orthorhombic ScAgCrO4 (Imma) was studied in r²SCAN, where its maximum spin magnetic moment on a single atom equals 2.540 μB.
Within r²SCAN, α′-NaV2O5 is found to have a maximum spin magnetic moment on a single atom of 0.391 μB.
In the lab, unstrained NiI2 (C2/m) shows an ordered moment of 1.6 μB (for Ni, 4.2 K). Within r2SCAN+rVV10, NiI2 (C2/m) (-2.4% uniaxial strain along [100]) is found to have a maximum spin magnetic moment on a single atom of 1.436 μB.
trigonal MnPt2Pd9 (P-3m1) (on the lattice of MnPt2Ni9) was studied in r²SCAN, where its maximum spin magnetic moment on a single atom equals 3.798 μB.
Within PBE0, ScAu2FeO4 (C2/m) (+0.5% biaxial strain in the (001) plane) is found to have a maximum spin magnetic moment on a single atom of 4.206 μB.
Experiment gives unstrained KMnF3 (perovskite, Pm-3m) an ordered moment of 5.1 μB (for Mn, neutron diffraction). Within BLYP, cubic perovskite potassium manganese trifluoride (+2% biaxial strain in the (001) plane, other dimensions held) is found to have a maximum spin magnetic moment on a single atom of 4.489 μB.
tetragonal La2CoAlO6 (P4/mmm) was studied in GGA-PBEsol (remark: doubtful), where its maximum spin magnetic moment on a single atom equals 1.097 μB.
sarcopside-type Ni3P2O8 was studied in r²SCAN, where its maximum spin magnetic moment on a single atom equals 1.720 μB.
orthorhombic Co3Al2GeO8 (Imm2) was studied in GGA-PBE, where its maximum spin magnetic moment on a single atom equals 2.431 μB.
orthorhombic GdCoGeSi2 (Cmmm) was studied in PBE+U, where its maximum spin magnetic moment on a single atom equals 6.910 μB.
Within r²SCAN, AuFeV2O8 (P21/m) is found to have a maximum spin magnetic moment on a single atom of 3.970 μB.
CuCo3Cr4O12 (R3) was studied in r²SCAN, where its maximum spin magnetic moment on a single atom equals 2.630 μB.
orthorhombic cesium oxotetrafluorovanadate(V) (CsVOF4) (Pnma) was studied in r²SCAN, where its maximum spin magnetic moment on a single atom equals 0.000 μB.
Within WC, rhombohedral vanadium monoselenide (VSe) (R-3m) is found to have a maximum spin magnetic moment on a single atom of 2.279 μB.
Within PW91, rhombohedral MnP2FeO6 (R3) is found to have a maximum spin magnetic moment on a single atom of 4.426 μB.
Experimentally, unstrained VOCl (Pmmn) has an ordered moment of 1.3 μB (for V, 2 K, neutron powder diffraction). VOCl (Pmmn) (-2.4% biaxial strain in the (001) plane) was studied in r2SCAN+D3(BJ), where its maximum spin magnetic moment on a single atom equals 1.873 μB, its E_strain equals 12.58 meV/atom and its average of the two in-plane principal stresses (tension taken as positive) equals -4.894 GPa.
Within r²SCAN, orthorhombic Co2SbVO6 (Cmcm) is found to have a maximum spin magnetic moment on a single atom of 2.660 μB.
tetragonal CoZnTe2 (P-4m2) (+3% biaxial strain in the (001) plane, other dimensions held) was studied in r²SCAN, where its maximum spin magnetic moment on a single atom equals 2.184 μB.
Ba2NiAl3O8 (P21) was studied in r²SCAN, where its maximum spin magnetic moment on a single atom equals 1.960 μB.
trigonal VMoSe3Te (P3m1) (on the lattice of WMoSe3Te) was studied in GGA-PBE, where its maximum spin magnetic moment on a single atom equals 0.774 μB.
In experiments on unstrained BiNiO3 (P-1), the ordered moment is 1.76 μB (for Ni, 5 K, neutron powder diffraction). Within revPBE, rhombohedral bismuth nickelate (BiNiO3) (R3c) (+4.5% biaxial strain in the (11-20) plane) is found to have a maximum spin magnetic moment on a single atom of 0.705 μB.
rhombohedral CuCrAsCl (R3m) (on the lattice of CuCrAsBr) was studied in GGA-PBE, where its maximum spin magnetic moment on a single atom equals 3.102 μB.
Within GGA-PBE, hexagonal SrMn3Ni6P5 (P6_3/mmc) is found to have a maximum spin magnetic moment on a single atom of 0.000 μB.
RbTiSSe (Pmm2) was studied in r²SCAN, where its maximum spin magnetic moment on a single atom equals 0.795 μB.